Benchmark for C17H23Cl2N3O2Zn (P1)

Volume. Calculations give 9.44 Å³/atom with r²SCAN+rVV10. Experiment gives 10.04 Å³/atom (150 K, diffraction).